Simulation summary

Hf2VC3 (C2/m, no. 12) was studied in PET-OMat-S (machine-learned potential), where its volume equals 11 Å³/atom.
InGa3N3As (P3m1, no. 156) (uniaxially strained by -1.2% along [0001]) was studied in MS2, where its density of states within about 0.2 eV of the Fermi level equals 0.108 states/eV per atom.
Within PBEsol, In4Ga3PAs6 (R3m) (-1.5% uniaxial strain along [0001], other dimensions held) is found to have an energy relative to the unstrained cell of 2.191 meV/atom and a uniaxial stress, positive in tension of -1.829 GPa.
A 2D sheet of NbSe2 (biaxial in-plane strain ε = +2%) was studied in PET-MAD-S 1.6 (machine-learned potential), where its lowest optical phonon at the zone centre (negative if imaginary) equals 108.7 cm⁻¹.
CuAg7O4 (R-3m, no. 166) (+2% isotropic strain within the (10-10) plane) was studied in BLYP+D3(BJ), where its energy relative to the unstrained cell equals -0.355 meV/atom and its mean in-plane stress, positive in tension equals -0.164 GPa.
In3Ga2PAs4 (R3m, no. 160) was studied in PBEsol, where its formation energy equals -0.2 eV/atom.
Within PBEsol, NbZrO4 (P4/mmm) is found to have a formation energy of -3.0 eV/atom.
B1 KF was studied in LDA, where its Poisson's ratio (Hill average) equals 0.297, its longitudinal speed of sound in a polycrystal equals 5.118 km/s, its transverse speed of sound in a polycrystal equals 2.749 km/s and its elastic Debye temperature equals 354.8 K. When KF (Fm-3m) is measured, the Poisson's ratio is 0.275 (NaCl structure, polycrystal, 298 K, Voigt-Reuss-Hill average of single-crystal constants, from single-crystal elastic constants), the longitudinal speed of sound is 4.651 km/s (rock salt, 298 K, Hill average of single-crystal constants, ultrasonic pulse), the transverse speed of sound is 2.548 km/s (NaCl structure, polycrystal, derived from elastic constants and density, VRH average) and the Debye temperature is 336 K (from elastic constants at 4.2 K).